Calculated properties

| compound | symmetry | system | experiment | functional | remark | result |
|---|---|---|---|---|---|---|
| Fe2 Ga3 Si1 | Fd-3m | - | - | r²SCAN | - | enthalpy of formation 0.0 eV per atom |
| Bi6Zn2Ru8O27 | C2 | - | - | r²SCAN | - | bulk modulus 136 GPa |
| Y4Bi3Te | I4/mmm | - | - | r2SCAN+rVV10 | - | modulus of rigidity (G) 38 GPa; elastic modulus (E) 96 GPa |
| Ir1 Mg1 Sb1 | F-43m | - | - | r2SCAN, from the Fermi surface | - | directionally averaged Drude plasma energy 6.56 eV |
| In1 Nb1 S2 | P-6m2 | - | - | r2SCAN+rVV10 | - | modulus of rigidity (G) 35 GPa; elastic modulus (E) 88 GPa |
| Al1 In1 S4 Zn1 | I-4 | - | - | HSE | - | cell volume per atom 23 Å^3/atom |
| Pd6CuTe | Fm-3m | - | - | r²SCAN | - | net magnetization 0.0 μB per atom |
| Cs2 F6 V1 | Cmcm | - | - | r2SCAN+U | - | enthalpy of formation -3.2 eV per atom |
| In2Te2S | Imm2 | - | - | r2SCAN+rVV10 | - | ρ_calc 5.25 g/cm^3; E_compound − E_competing phases 45 meV atom⁻¹; cohesive energy (E_coh) 3.17 eV per atom |
| O1 Sc4 Zr1 | C2/c | - | - | a calculation of the electrons' pair interaction (RPA screening on LDA's bands, with Morel-Anderson retardation) | - | Coulomb pseudopotential μ* for a phonon energy of 25 meV 0.14 |
| NaNbSe2 | P63/mmc | - | - | strained cells' stresses (r2SCAN+rVV10) | - | longitudinal modulus M passed to AMSET 134 GPa |
| In3 S6 Sc1 | I4_1/amd | temperature: 900, bands: hse06, carriers: holes, doping: 19 | - | r2SCAN's bands fitted to HSE06's (with spin-orbit coupling) | - | E_g used (HSE06+SOC) 1.80 eV |
| silver subfluoride (Ag2F) | - | - | - | Meep, on r2SCAN+D4 | - | wire-grid PER at 193 nm 16.2 dB; optical transmission through the wire-grid polarizer (WGP) at 193 nm 33 % |
| Cd1 Mg1 Y1 | P-62m | - | - | r²SCAN | - | enthalpy of formation -0.3 eV per atom |
| vanadium dioxide(M1) | P2_1/c | - | - | Meep, on r2SCAN+U with the gap of HSE06 | - | wire-grid PER at 193 nm 26.6 dB; optical transmission through the wire-grid polarizer (WGP) at 193 nm 28 % |
| GST124 (GeSb2Te4) | R3m | - | - | r2SCAN+rVV10 with the gap of HSE06, with independent particles | - | film extinction coefficient at 193 nm 1.59; Re(ñ) of the film at 193 nm 1.24 |
| Cu2 Ni5 Sb1(1 1 4) | I4/mmm | spin-unpolarized | - | r2SCAN+rVV10 | - | surface energy σ 1.9 J m-2 |
| In2 Pb1 Te4 | Cccm | - | - | r2SCAN+rVV10 | - | cell volume per atom 34 Å^3/atom |
| Bi3AsTe3S3 | P1 | temperature: 300 | - | Boltzmann equation in r2SCAN+rVV10 | - | directionally averaged lattice thermal conductivity κ_L at 300 K from the r2SCAN phonon BTE 1.17 W/mK; lowest directional κ_L at 300 K (r2SCAN+vdW) 0.455 W/mK; ratio of maximum to minimum directional lattice thermal conductivity at 300 K from the Boltzmann transport equation with the r2SCAN functional 3.53; mean relative phonon linewidth at 300 K (dispersion-corrected r2SCAN) 3.2 %; off-diagonal share of the lattice thermal conductivity at 300 K from r2SCAN Boltzmann transport 8.69 % |
| Mo1 Se4 Ti4 | I4/m | - | - | r²SCAN | - | intermediate principal plasma energy normalized to the largest 0.90; α_sol (flat surface) 47 %; luminous transmittance in daylight (10 nm film) 28 %; Q_LSP (−ε′/ε″) at 633 nm 0.00; R(633 nm) 52 %; difference in reflectivity between polarization directions at a wavelength of 633 nm 6 points |
| Be1 Te4 Zn3 | I-42m | temperature: 300, mass of: Be, mass: 65.4 | - | Boltzmann equation in r2SCAN, with Be's mass set to 65.4 | - | wave-like tunneling fraction of the lattice thermal conductivity at 300 K from the Boltzmann transport equation in r2SCAN with the mass of one element altered 1.04 %; r2SCAN BTE 4ph share of heat-carrying phonon scattering at T = 300 K with mass substitution on one element 13.5 %; mean free path above which phonons carry half of the heat at 300 K (Boltzmann transport equation, r²SCAN, altered mass for one element) 193.1 nm; a-axis lattice thermal conductivity κ_lat at 300 K with mass substitution on one element (r2SCAN, phonon BTE) 14.52 W/mK; phonon thermal conductivity along the b axis at T = 300 K from r²SCAN Boltzmann transport calculations with the mass of one atomic species modified 14.52 W/mK; c-axis lattice thermal conductivity at 300 K from the Boltzmann transport equation in r2SCAN with the atomic mass of one element altered 13.77 W/mK |
| AgMg2GaTe4 | I-42m | - | - | r2SCAN+rVV10 | - | lowest optical phonon frequency at Γ 38 cm⁻¹; highest Γ-point phonon frequency including LO–TO splitting 287 cm⁻¹ |
| rubidium tungstate (Rb2WO4) | C2/m | (2 0 -1)-oriented surface | - | r2SCAN+rVV10 | - | surface energy σ 0.3 J m-2 |
| sigma-Ni2P2O7 | P21/c | - | - | Boltzmann equation in r2SCAN+U | without scattering by spins | lattice thermal conductivity anisotropy κ_max/κ_min at 300 K (r2SCAN+U, BTE) 1.14; smallest principal value of the lattice thermal conductivity tensor at 300 K from the Boltzmann transport equation with r²SCAN+U 3.06 W/mK; average lattice thermal conductivity at 300 K from the Boltzmann transport equation with r2SCAN+U 3.33 W/mK |
| NbI4 | Cmc21 | (023) surface | - | r2SCAN+rVV10 | - | surface energy σ 0.2 J m-2 |
| Ir2 Sc3 | I4/mmm | - | - | r2SCAN+rVV10 | - | net magnetization 0.0 μB per atom |
| Pt3 Se8 Ta2(1 0 0) | Pbam | - | - | r²SCAN | - | surface energy σ 0.2 J m-2 |
| Ba2 F6 O1 Ti1 | Cc | - | - | r²SCAN | - | r2SCAN electronic dielectric constant 2.74 |
| monoclinic gallium(III) sulfide | - | - | formation enthalpy -516 kJ/mol, or -1.07 eV/atom (298 K, thermochemical tables) | r2SCAN+rVV10 | - | enthalpy of formation -0.8 eV per atom |
| Sm2NiP2 | P63/mmc | - | - | r²SCAN | - | ρ_calc 6.91 g/cm^3; E_compound − E_competing phases 21 meV atom⁻¹; DOS at the Fermi level 0.32 per eV per atom |
| Al1 Ba1 Pt2 | Pmmn | - | - | r2SCAN, from the Fermi surface | - | directionally averaged Drude plasma energy 4.34 eV |
| AlSiSe3 | P-31m | - | - | ensemble Monte Carlo (on r2SCAN's valleys corrected by HSE06) | - | electron ⟨v⟩ over the first 50 nm travelled at F = 100 kV/cm 2.14 10⁷ cm/s; v_drift (electrons, F = 100 kV/cm) 0.86 10⁷ cm/s |